DFT results

## cubic zinc-blende GaN with 4.17% of the cations substituted by Mg and 4.17% by Si, zero stress, one Ga₄₄Mg₂Si₂N₄₈ special quasirandom structure (SQS)
DFT (LDA) results
remark: not checked against measurements
a-axis lattice parameter: 4.451 Å

## Ta₃S₂ [Aem2], cell edges c, a, b in order of increasing length
DFT-r2SCAN results
a-axis length: 7.498 Å
unit-cell parameter b: 17.328 Å
lattice parameter c: 5.645 Å
expt.: a = 7.478, b = 17.222, c = 5.605 Å (diffraction, on the paper's own axes)